PET-OMAD-S (machine-learned potential) gives InNi$_2$Sc (space group No. 225) an incompressibility of 128 GPa. DFT-LDA gives WC-type zirconium monosulfide a lowest zone-centre optic mode frequency (negative when imaginary) of 325.7 cm^-1. DFT (PBE) gives AlGa$_2$N$_3$ (space group No. 156) (+3% biaxial strain in the (0001) plane, other dimensions held) a CBM effective mass of 0.16 mₑ. HSE06@PBE predicts that antifluorite sodium selenide (-1% biaxial strain in the (110) plane) has a theoretical VBM–CBM gap of 2.95 eV. DFT (PBEsol) predicts that Al$_2$GaN$_4$Sc (space group No. 99) has a θ$_D$ from elastic constants of 916.2 K. DFT (PBEsol) predicts that B$_2$Co$_3$Y (space group No. 191) has a mean density of states in a window of roughly ±0.4 eV centred on E$_F$ of 0.645 states/eV per atom, a G$_H$ of 132.0 GPa, a Young's modulus (Voigt–Reuss–Hill average) of 331.4 GPa, an elastic stiffness c11 of 414.2 GPa, an elastic stiffness c12 of 105.0 GPa and an elastic stiffness c13 of 166.5 GPa. DFT (PBE) gives AuCuInSn (space group No. 156) a mean density of states in a window of roughly ±0.2 eV centred on E$_F$ of 0.366 states/eV per atom and an avg. Fermi velocity v$_F$ of 10.17 10⁵ m/s. DFT (PBEsol) gives tetragonal calcium carbide an elastic stiffness c11 of 104.3 GPa, an elastic stiffness c12 of 31.92 GPa, an elastic stiffness c13 of 16.98 GPa, an elastic stiffness c33 of 250.0 GPa and an elastic stiffness c44 of -2.12 GPa. DFT (PBEsol) predicts that MgO$_2$Zn (space group No. 156) (+2% biaxial strain in the (0001) plane, other dimensions held) has a mean nearest-neighbour (NN) spacing of 1.999 Å, a smallest first-neighbour distance of zinc of 1.998 Å and a maximum distance from Zn to its first-shell neighbors of 2.009 Å. GFN1-xTB (tight binding) predicts that B$_2$NP (space group No. 156) (+1.5% biaxial strain in the (0001) plane, other dimensions held) has a hole effective mass m$_h$* harmonically averaged over directions of 0.365 mₑ, an E(ε) − E(0) of 6.207 meV/atom and an avg. in-plane stress (+ = tension) of 7.096 GPa. DFT-LDA predicts that Al$_2$GaP$_3$ (space group No. 119) (+1.6% uniaxial strain along [001], other dimensions held) has a theoretical VBM–CBM gap of 1.41 eV. PET-MAD-S 1.6 (machine-learned potential) predicts that AsB$_2$Sb (space group No. 160) (+4.5% biaxial strain in the (11-20) plane) has an E(ε) − E(0) of 52.32 meV/atom and an avg. in-plane stress (+ = tension) of 10.78 GPa. Measurements on AlSb (F-43m) find a hole mass of 0.4 m_e (mean value). DFT (PBE) predicts that B3 aluminum antimonide has a hole effective mass m$_h$* harmonically averaged over directions of 0.163 mₑ. PET-OMat-S+D3(BJ) (machine-learned potential) gives Al$_2$GaP$_2$Sb (space group No. 119) an average volume per atom of 22.9 Å³ per atom. Experiment gives unstrained ZnO (wurtzite, P63mc) a hole mass of 0.59 m_e (single value). DFT (PBE) gives zinc blende ZnO (+2% biaxial strain in the (001) plane) a hole effective mass m$_h$* harmonically averaged over directions of 0.336 mₑ. optB88-vdW gives Cu$_2$MoTi (space group No. 99) a ΔE$_f$ of 0.09 eV/atom. PET-MAD-S 1.6 (machine-learned potential) predicts that CdHgS$_2$ (space group No. 115) has an average volume per atom of 25.8 Å³ per atom. r2SCAN+D3(BJ) gives cubic lithium bismuthide (space group No. 225) an average volume per atom of 18.2 Å³ per atom. r2SCAN meta-GGA predicts that potassium tetrabromoplatinate(II) (K$_2$PtBr$_4$) (space group No. 123) has a theoretical lowest direct bandgap of 1.720 eV. In experiments on unstrained MgF2 (P42/mnm), the volume is 10.73 Å³/atom (diffraction). LAK gives rutile MgF2 (space group P42/mnm) (+2% uniaxial strain along [001]) an average volume per atom of 10.8 Å³ per atom. r2SCAN meta-GGA predicts that Al$_6$WZr (space group No. 123) has a lowest zone-centre optic mode frequency (negative when imaginary) of 124.8 cm^-1. DFT (PBEsol) gives BN (space group F-43m) (+3% uniaxial strain along [110], other dimensions held) a mean nearest-neighbour (NN) spacing of 1.563 Å, a smallest first-neighbour distance of boron of 1.563 Å and a maximum distance from B to its first-shell neighbors of 1.593 Å. PET-OMAD-S (machine-learned potential) gives C$_4$Nb$_3$Ti (space group No. 221) a G$_H$ of 151.4 GPa, a Young's modulus (Voigt–Reuss–Hill average) of 381.6 GPa, an ω$_{max}$(Γ) of the simulation cell of 596.4 cm^-1, an excess enthalpy over a mechanical mixture of Fm$\bar{3}$m TiC and Fm$\bar{3}$m NbC of -25.90 meV/atom, a Poisson's ratio ν$_H$ in the Hill approximation of 0.260 and a longitudinal acoustic velocity (polycrystalline average) of 8.039 km s⁻¹. PET-OMAD-S (machine-learned potential) gives beta-cristobalite SiO2 (space group I-42d) (-3% biaxial strain in the (110) plane) an E(ε) − E(0) of 6.783 meV/atom and an avg. in-plane stress (+ = tension) of -2.454 GPa. Experiment gives HfNiSn (F-43m) a band gap of 0.49 eV (roughly, above 200 K, from the activation of conduction, on a single crystal). GW (G₀W₀@PBE) gives MgAgAs-type hafnium nickel tin (at 4 GPa) a theoretical VBM–CBM gap of 0.96 eV. GFN1-xTB (tight binding) predicts that 2H-silicon carbide (space group No. 186) (-1% biaxial strain in the (10-10) plane) has an E(ε) − E(0) of 3.320 meV/atom and an avg. in-plane stress (+ = tension) of -4.746 GPa. PET-OMAD-S (machine-learned potential) predicts that AsBa$_2$Bi$_3$Mg$_4$ (space group No. 8) has a G$_H$ of 21.62 GPa, a Young's modulus (Voigt–Reuss–Hill average) of 53.93 GPa, an ω$_{max}$(Γ) of the simulation cell of 250.8 cm^-1, an excess enthalpy over a mechanical mixture of P$\bar{3}$m1 BaMg$_2$Bi$_2$ and P$\bar{3}$m1 BaMg$_2$As$_2$ of 17.73 meV/atom, a Poisson's ratio ν$_H$ in the Hill approximation of 0.247 and a longitudinal acoustic velocity (polycrystalline average) of 3.379 km s⁻¹. In the lab, BAs (zinc blende, F-43m) shows a bulk modulus of 148 GPa. DFT (PBE) gives wurtzite BAs (space group P63mc) an incompressibility of 132 GPa. PET-OMAD-S (machine-learned potential) gives Pb$_3$SnTe$_4$ (space group No. 221) a ΔE$_f$ of -0.35 eV/atom. DFT (PBE) gives LuN (space group Fm-3m) a mean density of states in a window of roughly ±0.2 eV centred on E$_F$ of 0.028 states/eV per atom. DFT (PBEsol) gives PdTi (space group No. 123) a theoretical density of 8.583 g cm⁻³, a mean nearest-neighbour (NN) spacing of 2.752 Å, a lattice parameter a of 2.787 Å, a unit cell dimension c of 3.843 Å and an avg. NN distance at the Ti site (12 neighbors) of 2.764 Å. In experiments on V (Im-3m), the volume is 13.78 Å³/atom (diffraction). DFT (PBEsol) gives vanadium (V) (space group No. 229) an average volume per atom of 12.9 Å³ per atom.